{"formula": "Mg5MnS6", "sg": "C2/m", "case": "neutral F in an interstitial position, calculated in a cell of 36 atoms", "xc": "GGA-PBEsol", "net spin moment of the cell [μB]": 14, "largest spin moment on one atom [μB]": 4.286}
{"formula": "ilmenite-type CaSnO3", "case": "Na dopant on a Ca site, sublattice concentration 1/8", "xc": "HSE", "calculated widest gap near the Fermi level [eV]": 4.438, "calculated gap between filled and empty levels [eV]": 0.141, "net spin moment of the cell [μB]": 1, "largest spin moment on one atom [μB]": 0.111, "experiment": "undoped CaSnO3 (R-3): band gap = 4.4 eV (powder, optical absorption)"}
{"formula": "TaNiGa", "sg": "P-6m2", "case": "(11-20) surface plane, d_slab = 10.3 Å", "xc": "optPBE-vdW", "work function [eV]": 4.86}
{"formula": "TiIr5", "sg": "Cmmm", "case": "(010) surface plane, d_slab = 11.6 Å", "xc": "HSE", "work function [eV]": 5.00}
{"formula": "AgTeI", "sg": "C2/m", "case": "(110) surface plane, d_slab = 11.7 Å", "xc": "HISS+SOC", "calculated band gap [eV]": 0.00}
{"formula": "Ta5Mo3", "sg": "Pmm2", "case": "W dopant on a Mo site (next to 2 Mo and 6 Ta), sublattice concentration 1/12", "xc": "r²SCAN", "density of states within about 0.4 eV of the Fermi level [states/eV per atom]": 0.870}
{"formula": "Y6Ge2SbSe3", "sg": "P-1", "case": "neutral Sb antisite on the Y site (next to 1 Ge, 2 Sb and 3 Se), calculated in a cell of 36 atoms", "xc": "rMS-RPBEl", "density of states within about 0.4 eV of the Fermi level [states/eV per atom]": 0.217}
{"formula": "Fe5Ni6Ge", "case": "slab cut parallel to the (001) plane, roughly 10 angstroms thick, using the ordered phase's crystallographic axes, outermost iron atoms replaced by chromium", "xc": "r²SCAN", "density of states within about 0.2 eV of the Fermi level [states/eV per atom]": 0.710, "spin polarisation near the Fermi level [%]": -19.13, "largest spin moment on one atom [μB]": 3.617}
{"formula": "BeInAlSe4", "sg": "I-4", "xc": "GW (G0W0 from r2SCAN)", "calculated widest gap near the Fermi level [eV]": 2.830, "calculated gap between filled and empty levels [eV]": 2.830}
{"formula": "BaPt4Ge12", "sg": "Im-3", "case": "Cu substituting for Pt, 1 in 8", "xc": "SOGGA", "remark": "doubtful: it includes the strain energy of another functional's geometry", "substitution energy [eV]": 1.49}
{"formula": "Hf3SnS8", "sg": "P2/m", "case": "free-standing 2D crystal, number of layers: 1", "xc": "HLE16", "hole mass (harmonic mean over directions) [m_e]": 0.456}
{"formula": "Ba2InGa7", "sg": "P-4m2", "case": "neutral Ba vacancy, 30-atom cell, from the pure elements", "xc": "r²SCAN", "remark": "doubtful", "formation energy [eV]": 3.21}
{"formula": "Ti3Ta2Ru4Co", "sg": "P4mm", "case": "neutral Ti vacancy (next to 4 Co, 4 Ru, 1 Ta and 5 Ti), 40-atom cell, chemical potentials of the pure elements", "xc": "PET-OMat-S (machine-learned potential)", "formation energy [eV]": 2.47}
{"formula": "NbMoCr2C2", "sg": "P4mm", "xc": "GGA-PBEsol", "density of states within about 0.4 eV of the Fermi level [states/eV per atom]": 0.637, "shear modulus (Hill average) [GPa]": 164.2, "Young's modulus (Hill average) [GPa]": 414.1, "elastic constant C11 [GPa]": 482.8, "elastic constant C12 [GPa]": 226.1, "elastic constant C13 [GPa]": 162.5}
{"formula": "K3V5O14", "sg": "P31m", "case": "P dopant on an O site (site 1 of 4), sublattice concentration 1/28", "xc": "HSE", "calculated gap between filled and empty levels [eV]": 1.058, "net spin moment of the cell [μB]": 1, "largest spin moment on one atom [μB]": 0.442}
{"formula": "Ag3CuAl3", "sg": "I4mm", "case": "Pb substituting for Ag (next to 4 Ag, 5 Al and 4 Cu), 1 in 15", "xc": "r²SCAN", "lattice constant a [Å]": 2.880, "lattice constant c [Å]": 27.03, "mean distance from the doped site to its 13 nearest neighbours [Å]": 2.982, "change in volume per atom [%]": 3.474}
{"formula": "ZrRuFeSn", "sg": "F-43m", "case": "neutral Fe antisite on the Sn site, calculated in a cell of 32 atoms", "xc": "PBEsol+DMFT", "largest lasting moment of a d shell in the paramagnet [μB]": 2.864, "largest instantaneous moment of a d shell [μB]": 3.024}
{"formula": "MgZn6S7", "sg": "R3m", "case": "Cl substituting for S (site 7 of 7), 1 in 21", "xc": "MS-PBEl", "remark": "doubtful: it includes the strain energy of another functional's geometry", "substitution energy [eV]": 1.91}
{"formula": "Mg14MnGa", "sg": "P-6m2", "case": "neutral Mg vacancy (next to 10 Mg and 2 Mn), calculated in a cell of 48 atoms", "xc": "rMS-RPBEl", "remark": "doubtful", "net spin moment of the cell [μB]": 12.43}
{"formula": "W3GeSi5", "sg": "I4mm", "xc": "PET-MAD-S 1.6 (machine-learned potential)", "elastic constant C44 [GPa]": 176.5, "Poisson's ratio (Hill average)": 0.164, "longitudinal speed of sound in a polycrystal [km/s]": 6.396, "transverse speed of sound in a polycrystal [km/s]": 4.056, "elastic Debye temperature [K]": 556.2}
{"formula": "Cs2AgAuCl2Br4", "sg": "I4/mmm", "case": "I dopant on a Cl site, sublattice concentration 1/8", "xc": "r2SCAN+D4", "substitution energy [eV]": 0.63}
{"formula": "ScPdAuZn", "sg": "F-43m", "xc": "HSE", "remark": "doubtful: it includes the strain energy of another functional's geometry", "formation energy [eV per atom]": -0.78}
{"formula": "CoPdCuSn", "sg": "P3m1", "case": "Al dopant on a Co site, sublattice concentration 1/9", "xc": "HSE12s", "density of states within about 0.4 eV of the Fermi level [states/eV per atom]": 0.381}
{"formula": "Pd5CuIn2", "sg": "Pbam", "case": "neutral Pd vacancy (site 3 of 3), calculated in a cell of 32 atoms", "xc": "HSE", "density of states within about 0.4 eV of the Fermi level [states/eV per atom]": 0.242}
{"formula": "Ta2Ru", "sg": "P4/mmm", "case": "(101) surface, 12.1 Å film", "xc": "HISS+SOC", "calculated band gap [eV]": 0.00}
{"formula": "Fe4Pd4Ni5", "case": "slab cut parallel to the (100) plane, roughly 9 angstroms thick, using the ordered phase's crystallographic axes, outermost iron atoms replaced by cobalt", "xc": "HISS", "remark": "doubtful: the cells may be in different spin or electronic states, so their differences needn't come from the stated change", "density of states within about 0.2 eV of the Fermi level [states/eV per atom]": 0.155, "spin polarisation near the Fermi level [%]": -12.39}
{"formula": "CsPbBr3", "sg": "R-3c", "case": "Bi dopant on a Pb site, sublattice concentration 1/6", "xc": "GGA-PBEsol", "calculated widest gap near the Fermi level [eV]": 1.518, "calculated gap between filled and empty levels [eV]": 0.000}
{"formula": "CaAlGeO4F", "sg": "C2/c", "xc": "SevenNet-l3i5 (machine-learned potential)", "formation energy [eV per atom]": -2.72}
{"formula": "Ga4PSb3", "sg": "R3m", "case": "Sn substituting for Ga (site 1 of 4), 1 in 16", "xc": "r2SCAN+D3(BJ)-ATM", "substitution energy [eV]": 1.19}
{"formula": "W2CoRh", "sg": "P1", "xc": "HSE", "calculated band gap [eV]": 0.00}
{"formula": "In5Al2P5Sb2", "sg": "R3m", "case": "As dopant on a P site (site 3 of 5), with 20% arsenic", "xc": "GGA-PBEsol", "calculated gap between filled and empty levels [eV]": 0.000}
{"formula": "Co2CuAgAl4", "sg": "C222", "xc": "r2SCAN+rVV10", "formation energy [eV per atom]": -0.25}